Simulation summary

## TiTa intermetallic (#65)
rev-vdW-DF2 results
volume: 17.4 Å³ per atom

## In$_{2}$Ga$_{6}$Se$_{5}$S$_{3}$ (#156), -0.8% axial strain in the [11$\bar{2}$0] direction
PBE+D3(BJ) results
volume: 24.4 Å³ per atom

## lithium magnesium chromium fluoride Li$_{2}$MgCrF$_{7}$ (#46)
PBE+U results
volume: 12.2 Å³ per atom

## WCrGe$_{2}$Si$_{2}$ (#38), -2% isotropic strain within the (100) plane
MACE-MPA-0 (machine-learned potential) results
volume: 13.4 Å³ per atom

## K$_{2}$TeBrF$_{6}$ (#225), under an applied pressure of 1 GPa
MACE-MPA-0 (machine-learned potential) results
volume: 22.1 Å³ per atom

## HfNb5N6 (P-6m2)
r²SCAN results
volume: 11.0 Å³ per atom

## RuV2NbO8 (Cmmm)
PBEsol results
volume: 10.2 Å³ per atom

## Ba2HfZrTe6 (P-3m1)
PBE results
volume: 34.9 Å³ per atom

## niobium carbide Nb$_{2}$C (#164), -1.5% axial strain in the [11$\bar{2}$0] direction
PET-OMAD-S (machine-learned potential) results
volume: 13.7 Å³ per atom

## potassium lithium telluride KLiTe (#129)
LDA results
volume: 27.4 Å³ per atom
experiment: volume = 30.12 Å³/atom (diffraction)

## zinc-blende SiGe
LDA results
volume: 20.6 Å³ per atom

## β′-TaRu
r²SCAN+rVV10 results
volume: 15.7 Å³ per atom
experiment: volume = 15.37 Å³/atom (diffraction)

## Pb$_{2}$TiSiO$_{6}$ (#123)
PBEsol results
volume: 11.2 Å³ per atom

## lanthanum aluminum silicide LaAlSi (#109)
LDA results
volume: 21.8 Å³ per atom

## 3C-SiC (#216), -1.5% isotropic strain within the (110) plane
Vashishta (force field) results
volume: 10.1 Å³ per atom
experiment: unstrained SiC (F-43m): volume = 10.35 Å³/atom (diffraction)

## SnSc$_{2}$S$_{2}$Te$_{2}$ (#119)
PBE results
volume: 27.0 Å³ per atom